DFT results

Calculations on In₄Se₃S (space group #156) ((0001) in-plane biaxial strain of +2.4%, no out-of-plane cell relaxation) with PBE+D3(BJ) (remark: doubtful: the gap is so narrow that the bands may be crossed or inverted) yield a theoretical energy band gap of 0.11 eV.

Calculations on AlGaB₂N₄ (space group #38) with r2SCAN (remark: doubtful) yield a me* of 0.49 m0.

Calculations on ScLuCsCAs (space group #99) with PBE yield a theoretical energy band gap of 0.60 eV.

With rigid-ion Morse (force field), we obtain for cubic TiBaO₃ (under uniaxial strain of +3% in the [111] direction) an atomic volume of 13.1 A^3/atom. In the lab, unstrained TiBaO3 (Pm-3m) shows a volume of 12.89 Å³/atom (diffraction).

With PBE, we obtain for GaAl4P3As2 (space group Imm2) a reciprocal of the direction-averaged inverse hole effective mass of 0.398 m0.

Calculations on Sr₆SiGeO₂ (space group #51) (under biaxial strain of +2.4% in the (001) plane) with HSE03 yield a theoretical direct band gap of 0.548 eV.

Calculations on AlSb with PBEsol yield a VRH shear modulus G of 28.74 GPa, a polycrystalline Young's modulus (Hill) of 73.18 GPa, an elastic tensor component C11 of 80.38 GPa, an elastic tensor component C12 of 40.55 GPa and an elastic tensor component C44 of 36.74 GPa. Experimentally, it has a shear modulus of 31.9 GPa, a Young's modulus of 79.4 GPa (zincblende, isotropic polycrystal average), a C11 of 89.4 GPa (300 K), a C12 of 44.3 GPa (300 K) and a C44 of 40.76 GPa (zinc blende, 300 K).

Calculations on Mg2CdZn5O8 (space group Cm) (+1% biaxial strain in the (001) plane, other dimensions held) with r2SCAN yield a me* of 0.23 m0.

With MACE-MPA-0 (machine-learned potential), we obtain for TiZnNd₂O₆ (space group #123) (under 5 GPa) an atomic volume of 11.9 A^3/atom.

Calculations on NiCdGe₂O₄ (space group #8) with rev-vdW-DF2 yield an average Ni-site bond length (4 nearest neighbors) of 2.119 Å.

With r2SCAN+D3(BJ), we obtain for β-Ge₃N₄ (space group #176) (under biaxial strain of -1% in the (0001) plane) a strain energy of 3.435 meV atom⁻¹ and an average in-plane normal stress (+ tensile, − compressive) of -4.523 GPa.

Calculations on ZrSnO₃ (space group #221) (under 5 GPa) with BLYP yield a theoretical energy band gap of 1.95 eV.

With HSE06@PBE, we obtain for AlAgSeTe (space group #9) ((001) in-plane biaxial strain of -3.6%, no out-of-plane cell relaxation) a theoretical energy band gap of 2.18 eV.

Calculations on CoFe₄ (space group #69) (under uniaxial strain of +1% in the [010] direction) with PBE yield a maximum distance from Co to its first-shell neighbors of 2.473 Å and a mean transverse normal strain of -0.265 %.

Calculations on AlLuO₃ (space group #161) with SevenNet-0+D3(BJ) (machine-learned potential) yield an atomic volume of 10.1 A^3/atom.

With PBE, we obtain for CdZnO2 (space group P-6m2) an enthalpy of formation of -1.06 eV/atom.

Calculations on a 2D sheet of SnGeSe₂ with PBEsol (remark: doubtful: the k-points may have missed a band edge, or a crossing of bands) yield a me* of 1.27 m0.

Calculations on Nb₂CN (space group #227) with PBEsol (remark: doubtful: it includes the strain energy of another functional's geometry) yield an E − E(P4/mmm ordering) of -26.53 meV atom⁻¹.

With SevenNet-l3i5 (machine-learned potential), we obtain for ZnHgMg₂O₄ (space group #99) an enthalpy of formation of -1.60 eV/atom.

With r2SCAN+rVV10, we obtain for TiVS4 (space group P-3m1) a net spin moment of 0.16 μ_B/atom.

With vdW-DF-cx, we obtain for TiHfSi₂C₄ (space group #156) (under biaxial strain of -3% in the (0001) plane) a theoretical direct band gap of 0.928 eV.

Calculations on H₄InNF₄ (space group #140) with LDA yield a reciprocal of the direction-averaged inverse hole effective mass of 1.356 m0.

With LDA, we obtain for bütschliite CaK₂C₂O₆ ((0001) in-plane biaxial strain of +3%, no out-of-plane cell relaxation) a theoretical direct band gap of 4.292 eV.

With MACE-MPA-0 (machine-learned potential), we obtain for 3C-SiC a VRH shear modulus G of 159.0 GPa, a polycrystalline Young's modulus (Hill) of 383.5 GPa, an elastic tensor component C11 of 341.4 GPa, an elastic tensor component C12 of 155.3 GPa, an elastic tensor component C44 of 227.6 GPa and a Voigt-Reuss-Hill Poisson ratio ν_VRH of 0.206. Measurements on it find a shear modulus of 191 GPa (β), a Young's modulus of 410 GPa (beta, ceramic, sintered), a C11 of 395 GPa (3C, single crystal), a C12 of 142 GPa (cubic), a C44 of 256 GPa (cubic) and a Poisson's ratio of 0.16 (β, cubic, polycrystal, CVD material).

Calculations on rutile ZnF2 (space group P42/mnm) with PET-OMat-S+D3(BJ) (machine-learned potential) yield an atomic volume of 12.0 A^3/atom. Experiment gives ZnF2 (P42/mnm) a volume of 11.56 Å³/atom (diffraction).

Calculations on SnSi₁₁ (space group #115) (under biaxial strain of +1% in the (001) plane) with r2SCAN yield a strain energy of 2.201 meV atom⁻¹ and an average in-plane normal stress (+ tensile, − compressive) of 1.653 GPa.

Calculations on MgBaSe₂ (space group #166) with MACE-MPA-0 (machine-learned potential) (remark: without LO-TO splitting) yield a highest optical phonon frequency at Γ of 231 cm⁻¹.

With r2SCAN, we obtain for VNb₂WO₈ (space group #47) a net spin moment of 0.24 μ_B/atom.

Calculations on Mg14SiBi (space group Amm2) with PBE yield a theoretical energy band gap of 0.00 eV.

With PET-OMAD-S (machine-learned potential), we obtain for 2H-GaAgO₂ a bulk modulus B0 of 148 GPa. As measured, GaAgO2 (delafossite, R-3m) has a bulk modulus of 172 GPa (powder, high-pressure X-ray diffraction).

With EAM (force field), we obtain for PtAl3 (space group P4/mmm) an atomic volume of 15.6 A^3/atom.

Calculations on SnGeO₄ (space group #65) ((001) in-plane biaxial strain of +1.5%, no out-of-plane cell relaxation) with HSE06@PBE yield a theoretical energy band gap of 2.44 eV.